First-principles data

Co2CdGe2 (P-3m1, no. 164) by SevenNet-l3i5 (machine-learned potential) (remark: without LO-TO splitting) => top optical phonon 344 cm-1
Rb3CdH5 (I4/mcm, no. 140), lattice parameters set to Cs3CdH5 values by DFT (r2SCAN) (remark: without LO-TO splitting) => top optical phonon 1351 cm-1
gamma-GaSe, +1.6% [11-20] uniaxial strain by r²SCAN+D3(BJ) (remark: without LO-TO splitting) => top optical phonon 308 cm-1; vs experiment: unstrained GaSe (γ, R3m): highest zone-centre phonon = 307.4 cm⁻¹ (single crystal, 298 K, A1 mode, Raman scattering)
MgCd2HgTe4 (Pm, no. 6) by BEEF-vdW (remark: without LO-TO splitting) => top optical phonon 234 cm-1
IrAl2 (P-62m, no. 189) by MACE-MPA-0 (machine-learned potential) (remark: without LO-TO splitting) => top optical phonon 399 cm-1
Ag2CuNbTe4 (P-42m, no. 111) by DFT (PBEsol) (remark: without LO-TO splitting) => top optical phonon 248 cm-1
TiO2-B by DFT (r2SCAN) (remark: without LO-TO splitting) => top optical phonon 852 cm-1; vs experiment: TiO2 (C2/m): highest zone-centre phonon = 857 cm⁻¹ (nanostructure, Raman spectroscopy)
β-As2Te3 (R-3m), +1.6% biaxial strain in the (0001) plane, other dimensions held by BEEF-vdW (remark: without LO-TO splitting) => top optical phonon 186 cm-1; vs experiment: unstrained As2Te3 (R-3m): highest zone-centre phonon = 198.3 cm⁻¹ (powder, 295 K, Raman scattering)